Simulation summary

Within PET-MAD-S 1.6 (machine-learned potential), Mg5S2Se2Te (I4mm) is found to have a bulk modulus of 56 GPa.
Within PBEsol, rhombohedral GaP (R-3m) (+0.75% biaxial strain parallel to (0001)) is found to have a strain energy E_s of 1.179 meV atom⁻¹ and an average in-plane normal stress (+ tensile, − compressive) of 1.368 GPa.
Within SevenNet-0 (machine-learned potential), delafossite YCuO2 (R-3m) (under uniaxial strain of -0.5% in the [0001] direction) is found to have a strain energy E_s of 0.239 meV atom⁻¹ and a σ (uniaxial, tension positive) of -0.973 GPa.
Measurements on MgSiO3 (Pnma) find a transverse speed of sound of 6.56 km/s (isotropic average of Brillouin elastic constants). Measurements on MgSiO3 (enstatite, Pbca) find a Debye temperature of 731 K (298 K, from elastic constants, from room-temperature elastic moduli). Within LDA, monoclinic MgSiO3 (C2/m) is found to have a polycrystalline transverse sound velocity of 5.172 km/s and a Debye temperature Θ_D from the average sound velocity of 801.0 K.
Within PBE, In2GeSiO7 (Cm) is found to have a theoretical minimum vertical band gap of 2.603 eV.
Within PBE, trigonal Cr2WMoN4 (P3m1) is found to have a volume per atom of 9 Å^3/atom.
ScGaO3 (R-3) was studied in PBEsol, where its crystal density equals 5.059 g/cm^3, its avg. NN distance r_NN equals 1.988 Å, its unit-cell edge length a equals 5.165 Å and its lattice constant c equals 27.73 Å.
Within r2SCAN, GaAlAs2 (Pmn21) is found to have a theoretical minimum vertical band gap of 1.732 eV.
tetragonal Fe2PtPd (P4/mmm) (magnetic moments reversed on every other (110) plane) was studied in PBEsol, where its crystal density equals 12.98 g/cm^3 and its avg. NN distance r_NN equals 2.635 Å.
trigonal LiCuCl2 (P3m1) was studied in PBE (remark: without LO-TO splitting), where its highest phonon wavenumber at q = 0 (without LO–TO splitting) equals 327 cm⁻¹.
Within PBEsol, SrCaTi2O6 (I-42m) is found to have a volume per atom of 11 Å^3/atom.
As measured, GdN (Fm-3m) at ambient pressure has a saturation moment per atom of 3.5 μB. rock-salt GdN (at p = 12 GPa) was studied in r2SCAN, where its magnetization M equals 3.5 μB/atom.
tetragonal PtNiCuAl3 (P4mm) was studied in PET-OMat-S (machine-learned potential), where its heat of formation equals -0.6 eV atom⁻¹.
Within PBEsol, rhombohedral SiGe (R-3m) (under uniaxial strain of -1% in the [11-20] direction) is found to have a lowest Γ-point phonon frequency excluding acoustic modes (imaginary reported as negative) of 71.94 cm⁻¹.
monoclinic CoTeO2F2 (C2/c) was studied in PBE+U, where its magnetization M equals 0.0 μB/atom.
Within PBEsol, monoclinic Ti2PtNiSi4 (Pm) (+0.5% biaxial strain parallel to (001)) is found to have a theoretical band gap of 0.0 eV.
Within PBE, Pb2ZrTiO6 (Pmm2) is found to have a theoretical minimum vertical band gap of 2.347 eV.
orthorhombic SrPbAsI (Pmm2) was studied in PBE+D3+SOC (remark: doubtful: it includes the strain energy of another functional's geometry), where its heat of formation equals -0.8 eV atom⁻¹.
monoclinic Y3AlO6 (Cm) was studied in MACE-MPA-0 (machine-learned potential) (remark: without LO-TO splitting), where its highest phonon wavenumber at q = 0 (without LO–TO splitting) equals 774 cm⁻¹.
ZnMnTe2 (Pmmm) (+2.25% biaxial strain in the (010) plane) was studied in optB88-vdW, where its magnetization M equals 0.0 μB/atom.
Within CHGNet 0.3.0+D3(BJ) (machine-learned potential), Ga4Se3S (P3m1) (+3.6% shear strain between [11-20] and [0001]) is found to have a strain energy E_s of 0.347 meV atom⁻¹ and a τ_shear of 0.136 GPa.
Within PBEsol, tetragonal CrMoO6 (P4/mbm) is found to have a volume per atom of 12 Å^3/atom.
monoclinic MgZnSiO4 (C2/m) was studied in PBE, where its hole effective mass m_h* harmonically averaged over directions equals 3.150 m_0.
Within PET-OMat-S (machine-learned potential), rhombohedral HfZrC2 (R-3m) (under uniaxial strain of -1.2% in the [1-100] direction) is found to have a strain energy E_s of 2.229 meV atom⁻¹ and a σ (uniaxial, tension positive) of -4.650 GPa.
GeBiSbSe4 (R3m) was studied in rev-vdW-DF2, where its volume per atom equals 27 Å^3/atom.
tetragonal TaRhRu2 (P4/mmm) was studied in PBEsol, where its in-plane ρλ product equals 5.782 10⁻¹⁶ Ω m² and its ρ_0 × λ (∥ c) equals 5.849 10⁻¹⁶ Ω m².
monoclinic MnFe7 (P2/m) (+3% biaxial strain parallel to (001)) was studied in PET-OMat-S (machine-learned potential), where its volume per atom equals 12 Å^3/atom.
Within PBEsol, wurtzite InAs (+2.4% biaxial strain parallel to (11-20)) is found to have a lowest Γ-point phonon frequency excluding acoustic modes (imaginary reported as negative) of 41.40 cm⁻¹.
cubic Hf3NbC4 (Pm-3m) (at p = 8 GPa) was studied in LDA (remark: doubtful), where its DOS(E_F) equals 0.197 states/eV per atom.
Within PBE, a freestanding sheet of GeTe is found to have an E_vac − E_CBM of 3.4 eV.
orthorhombic RbLuSeTe (Pmm2) (keeping the CsLuSeTe lattice) was studied in PBE, where its avg. NN distance r_NN equals 2.974 Å and its mean bond length between the Rb site and its 4 nearest neighbours equals 3.598 Å.
Within HSE06@PBE, a freestanding sheet of Ge3S4Se2 (remark: doubtful) is found to have a VBM depth below vacuum of 6.1 eV.